Computed values

formula, space group, case, functional, result, experimental value
h-W2N3(0001) surface, -, slab: large, r²SCAN, ΔE_O* (r2SCAN) -1.29 eV, -
Na2MgSiS4, I-42m, -, r²SCAN+rVV10, theoretical density 2.39 g/cm³; energy above the lowest-energy combination of other phases 35 meV/atom; cohesion energy 3.93 eV per atom, -
BaCdSiTe4, Ama2, -, r²SCAN+rVV10, formation energy from the elements -0.73 eV per atom, -
FeAs3, C2/c, -, r²SCAN, "maximum on-site magnetic moment 1.04 μ_B; magnetization 0.00 T; lowest energy among non-FM spin configurations, referenced to FM -35 meV per magnetic atom", -
KSc(CO3)2, I-42d, -, r²SCAN, formation energy from the elements -2.20 eV per atom, -
Sr3B3N4SCl, Cmc21, -, r²SCAN+rVV10, theoretical density 3.31 g/cm³; energy above the lowest-energy combination of other phases 169 meV/atom; cohesion energy 5.62 eV per atom; density of states at the Fermi level 0.11 per eV per atom, -
B7AsP6, R3m, -, r²SCAN, bulk elastic modulus 165 GPa, -
MgZnHfS4, P4122, -, r²SCAN+rVV10, net magnetization 0.00 μB per atom, -
La2Cd2PdO7, C2, -, r²SCAN, cell volume per atom 13.5 Å3/atom, -
Ta3Zn, P4/nmm, -, r²SCAN, modulus of rigidity 35 GPa; tensile modulus 98 GPa, -
Ca2CuMoO6, P21/c, -, r²SCAN+U, formation energy from the elements -2.36 eV per atom, -
ordered Sr0.75Ca0.25Bi3, Im-3m, hydrogen interstitial, r²SCAN+rVV10, interstitial hydrogen binding energy -0.83 eV; volume occupied by a single inserted H atom 7.8 Å³; change in total magnetization of the cell upon insertion of one H atom 0.00 μ_B, -
B20 PtAl, P213, -, HSE, calculated E_gap 0.00 eV, "band gap 0 eV (a metal, no gap)"
Ca6Ni16Ge7, Fm-3m, hydrogen interstitial, r²SCAN, change in total magnetization of the cell upon insertion of one H atom -0.78 μ_B, -
Na14Cd3Sb4O20, P1, -, "a learned potential, on a structure that the potential relaxed and DFT didn't", "equilibrium volume V0 from ML force field relaxation only (no DFT relaxation) 12.15 Å3/atom; MLIP formation energy (MLIP-relaxed structure, no DFT relaxation) -1.771 eV per atom; MLIP energy above competing phases (MLIP-relaxed structure, no DFT relaxation) 29 meV/atom", -
CuBe4CoO6(11-20) surface, P63/mmc, no spin, r²SCAN+U, surface formation energy 1.68 J m-2, -